compound, space group, case, method, remark, result, observed
AuInZr₂O₆, Pmm2, -, GGA-PBEsol, -, m_e* 0.51 m_e, -
FeCoNi, Imm2, -, EAM (force field), -, lowest optical phonon frequency at Γ (imaginary shown as negative) 155.1 cm-1, -
ordered Al₀.₈₇₅Ga₀.₁₂₅As, Pm, -, DFT-LDA, -, hole effective mass (harmonic mean over directions) 0.212 m_e, -
TaHfW₂N₄, Pmm2, "Pmm2-type order, 67% pairs of dissimilar atoms", PET-MAD-S 1.6 (machine-learned potential), -, V/N 10.6 A^3/atom, -
FePt₂Ni₅, P4/mmm, (001)-plane biaxial strain: -0.75%, DFT-LDA, -, density of states within about 0.2 eV of the Fermi energy 1.326 states/eV per atom; degree of spin polarisation around E_F -50.94 %; highest spin magnetic moment among all atomic sites 2.838 μB, -
Li₂RhGaO₄, P-3m1, -, MACE-MPA-0 (machine-learned potential), -, V/N 11.9 A^3/atom, -
L12 AuCu3, Pm-3m, -, rSCAN, -, density of states within about 0.2 eV of the Fermi energy 0.272 states/eV per atom, -
WO3, Pbca, -, PET-OMat-S (machine-learned potential), doubtful, V/N 14.3 A^3/atom, WO3 (P21/c): volume 13.22 Å³/atom (diffraction)
ordered Ga₀.₂Al₀.₈As, Cm, -2% axial strain in the [001] direction, vdW-DF-cx, -, calculated smallest direct gap 1.560 eV, -
Cs₆Co₂O₅, P4₂/mnm, -, r²SCAN, -, highest spin magnetic moment among all atomic sites 2.460 μB, -
InBN₂, P3m1, -, GW (G0W0@PBEsol), -, calculated smallest direct gap 0.840 eV, -
Mn₄N (tetramanganese nitride), Pm-3m, (111)-plane biaxial strain: -2.4%, GGA-PBEsol, -, magnetic moment 0.33 Bohr magnetons per atom, "unstrained Mn4N (Pm-3m): saturation moment per atom 0.234 μB (4.2 K, ferromagnetic component, neutron diffraction)"
MnCo₃, P4/mmm, (001)-plane biaxial strain: -2%, revPBE, -, calculated E_gap 0.00 eV, -
rock-salt RbI, Fm-3m, at 0.5 GPa, HSE06@PBE, -, calculated E_gap 4.83 eV, "RbI (rocksalt, Fm-3m) at ambient pressure: band gap 6.1 eV"
ZnSiN2, P3m1, at 1.5 GPa, PET-OMAD-S (machine-learned potential), -, lowest optical phonon frequency at Γ (imaginary shown as negative) 173.4 cm-1, -
Al₅BN₆, R3, -1.2% axial strain in the [0001] direction, HSE06@PBE, -, calculated E_gap 5.78 eV, -
ordered Ga₀.₅Al₀.₅P₀.₅Sb₀.₅, R3m, -, GGA-PBE, -, E_f -0.28 eV per atom, -
L12 Pt3Ag, Pm-3m, -, DFT-LDA, -, V/N 15.0 A^3/atom, volume 14.83 Å³/atom (diffraction)
ordered CoNiSi₀.₅Ge₀.₅, P-6m2, under an applied pressure of 2 GPa, GGA-PBE, -, V/N 11.2 A^3/atom, -
Si₂CGe, Pmn2₁, -, GGA-PBEsol, -, E_f 0.15 eV per atom, -
S (sulphur), P3₁21, -, PBE+D3(BJ), doubtful, a-axis lattice constant 4.284 angstrom, -
ordered Ga₀.₇₅Al₀.₂₅N, Pm, "Pm-type order, 33% pairs of dissimilar atoms", PBE+D3(BJ), -, V/N 11.3 A^3/atom, -
BaPbSr₂Hf₄O₁₂, I4/mmm, (001)-plane biaxial strain: -0.5%, GGA-PBE, doubtful, hole effective mass (harmonic mean over directions) 1.649 m_e, -
hexagonal gallium(III) nitride, -, -, PET-OMAD-S (machine-learned potential), -, V/N 11.4 A^3/atom, volume 11.52 Å³/atom (diffraction)